Calculated properties

Nb2W2S7Se in P3m1 (ε = +3% along [1-100], all other strain components zero) was studied in rev-vdW-DF2 (remark: doubtful), where its N(E) within ~0.4 eV of E_F equals 0.366 states/eV per atom.

clausthalite (lead monoselenide) ((111) plane strained biaxially by +2%, remaining dimensions unchanged) was studied in GW (G0W0 from LDA), where its calculated electronic band gap equals 0.59 eV. Experimentally, unstrained PbSe (Fm-3m) has a band gap of 0.28 eV (direct).

Bi2Pb2O7 in Fd-3m was studied in PBE, where its ΔH_f equals -0.96 eV/atom.

WMo3S7Te in P3m1 ((0001) plane strained biaxially by -1%) was studied in GFN1-xTB (tight binding), where its atomic volume equals 17.4 A^3/atom.

Ag5CuGe2 in Pmm2 (lattice fixed to that of Ag5CuSn2) was studied in PBEsol, where its mean nearest-neighbour distance equals 2.839 Å and its average distance from the Ge site to its 12 nearest neighbors equals 2.912 Å.

BiSbO4 (bismuth antimonate) in Cmmm (under an applied pressure of 8 GPa) was studied in PBE, where its atomic volume equals 14.0 A^3/atom. When BiSbO4 (C2/c) at ambient pressure is measured, the volume is 12.86 Å³/atom (293 K, diffraction).

Ti3MoN2 in C2 was studied in PET-OMat-S (machine-learned potential), where its atomic volume equals 12.5 A^3/atom.

Within MACE-MPA-0 (machine-learned potential), FeVN2 in R-3m (remark: doubtful: it relaxed to a cell whose proportions differ from the given one's by over 8%; without LO-TO splitting) is found to have a top zone-centre optical mode of 348 cm-1.

Au2In in P63/mmc was studied in PBE, where its theoretical density equals 14.28 g cm⁻³, its mean nearest-neighbour distance equals 2.835 Å, its length of lattice vector a equals 4.851 Å, its lattice parameter c equals 5.806 Å and its mean distance between the Au site and its first-shell neighbors equals 3.072 Å.

V2O3 (vanadium trioxide) in R-3m (under an applied pressure of 4 GPa) was studied in PBEsol, where its N(E) within ~0.2 eV of E_F equals 0.359 states/eV per atom.

WSiC2 in P3m1 ((0001) plane strained biaxially by -1%) was studied in PBEsol, where its calculated electronic band gap equals 0.00 eV.

Hf4Co7Ge6 in Im-3m ((110) plane strained biaxially by +1.5%) was studied in PBE, where its atomic volume equals 14.5 A^3/atom.

TeSe in I4/mmm was studied in BLYP, where its calculated electronic band gap equals 0.00 eV. Experimentally, Se0.5Te0.5 (alloy, P3121) has an optical gap of 0.75 eV (approximate, nominal composition, optical absorption).

Within PBE, BaSrRu2O6 in Imm2 (+2% biaxial strain in the (001) plane) is found to have a N(E) within ~0.2 eV of E_F of 0.433 states/eV per atom, a spin polarization around the Fermi energy of -20.31 % and a largest single-site spin moment (m_max) of 1.219 Bohr magnetons.

Tl2ClI in Amm2 was studied in rev-vdW-DF2, where its theoretical density equals 6.681 g cm⁻³, its mean nearest-neighbour distance equals 3.140 Å, its length of lattice vector a equals 5.031 Å, its lattice constant b equals 4.517 Å, its lattice parameter c equals 12.49 Å and its mean distance between the Tl site and its first-shell neighbors equals 3.496 Å.

TiVSi4 in Amm2 (+2.4% biaxial strain in the (010) plane) was studied in PBEsol, where its maximum first-shell bond length around silicon equals 3.210 Å and its out-of-plane strain ε_⊥ for the (010) orientation equals -1.748 %.

HfSnS4 in Cmmm (-1.6% biaxial strain in the (001) plane) was studied in PBE, where its atomic volume equals 23.0 A^3/atom.

Within LDA, Lu3NTe3 in P-62m (remark: doubtful: it includes the strain energy of another functional's geometry) is found to have a ΔH_f of -1.31 eV/atom.

Within r2SCAN+rVV10, Ti8N5 in P-4m2 is found to have a N(E) within ~0.4 eV of E_F of 0.547 states/eV per atom.

Au3Cu3Sn2 in Amm2 (+3% uniaxial strain along [100]) was studied in PET-OMat-S (machine-learned potential), where its atomic volume equals 17.5 A^3/atom.

Within GLLB-SC, Sc2Ge2Te5 in P-3m1 ((0001) plane strained biaxially by -1.2%) is found to have a calculated electronic band gap of 0.97 eV.

Within PBEsol, CoCu in R-3m is found to have a theoretical density of 9.289 g cm⁻³, a mean nearest-neighbour distance of 2.466 Å, a length of lattice vector a of 2.466 Å, a lattice parameter c of 12.47 Å and an average distance from the Cu site to its 12 nearest neighbors of 2.493 Å.

Within WC, an isolated sheet of WMoSeTe3 (remark: doubtful) is found to have a conduction band minimum below the vacuum level of 3.79 eV.

Within optB88-vdW, ordered Sc0.5Ga0.5N in R-3m is found to have an atomic volume of 10.7 A^3/atom.